Task: estimate the r2SCAN+rVV10 result for GaI2Na (P4/mmm).
Answer: atomic volume 33.6 Å³/atom

Task: estimate the DFT (r2SCAN) result for Li2OPY (P4/mmm).
Answer: atomic volume 14.6 Å³/atom

Task: estimate the DFT (r2SCAN) result for BaGeSi (P213).
Answer: atomic volume 26.7 Å³/atom

Q: What does r2SCAN+U give for Cl6CsNpTl2 (P21/c)?
A: The atomic volume is 36.0 Å³/atom.

Task: estimate the r2SCAN+rVV10 result for Sc2SbTe (R-3m).
Answer: atomic volume 25.2 Å³/atom

Task: estimate the DFT (r2SCAN) result for Rb3PuF7 (Cm).
Answer: atomic volume 21.3 Å³/atom

Q: What does DFT (r2SCAN) give for TaW2Mo (Imm2)?
A: The atomic volume is 16.3 Å³/atom.

Q: What does DFT (r2SCAN) give for AlSc3Si2 (Immm)?
A: The atomic volume is 18.8 Å³/atom.

Q: What does DFT (r2SCAN) give for Cu4GaZn3 (P4/mmm)?
A: The atomic volume is 12.6 Å³/atom.

Q: What does r2SCAN+rVV10 give for AtH2K (P21/m)?
A: The atomic volume is 29.9 Å³/atom.

Task: estimate the DFT (r2SCAN) result for BaCuP (P213).
Answer: atomic volume 23.1 Å³/atom

Task: estimate the DFT (r2SCAN) result for Ge4Hf3Y2 (P41212).
Answer: atomic volume 20.4 Å³/atom

Q: What does r2SCAN+rVV10 give for AgC6F5 (pentafluorophenylsilver) (Cmcm)?
A: The atomic volume is 12.6 Å³/atom.
Measurements on AgC6F5 (Cmcm) find a volume of 13.15 Å³/atom (173 K, diffraction).

Q: What does r2SCAN+rVV10 give for AlBaLaTe4 (P21/m)?
A: The atomic volume is 35.4 Å³/atom.

Task: estimate the DFT (r2SCAN) result for F8HgNa2Pd (P2/m).
Answer: atomic volume 14.5 Å³/atom

Task: estimate the DFT (r2SCAN) result for KTcF8 (P4/nmm).
Answer: atomic volume 13.2 Å³/atom

Task: estimate the DFT (r2SCAN) result for BiF5Mg (C2/c).
Answer: atomic volume 15.0 Å³/atom

Q: What does r2SCAN+rVV10 give for OSb2Te2 (C2/m)?
A: The atomic volume is 27.7 Å³/atom.

Q: What does DFT (r2SCAN) give for CoNiAs4 (P2/m)?
A: The atomic volume is 15.8 Å³/atom.

Task: estimate the r2SCAN+rVV10 result for La3SSe2 (P-3m1).
Answer: atomic volume 27.1 Å³/atom

Task: estimate the DFT (r2SCAN) result for AsOTiY (P4/nmm).
Answer: atomic volume 17.4 Å³/atom

Q: What does DFT (r2SCAN) give for Ni5Rh4Ru (C2/m)?
A: The atomic volume is 12.3 Å³/atom.

Q: What does r2SCAN+rVV10 give for Cl7O4P2V (P-1)?
A: The atomic volume is 21.7 Å³/atom.

Q: What does r2SCAN+rVV10 give for C20H20Cu5N6O14 (P-1)?
A: The atomic volume is 9.5 Å³/atom.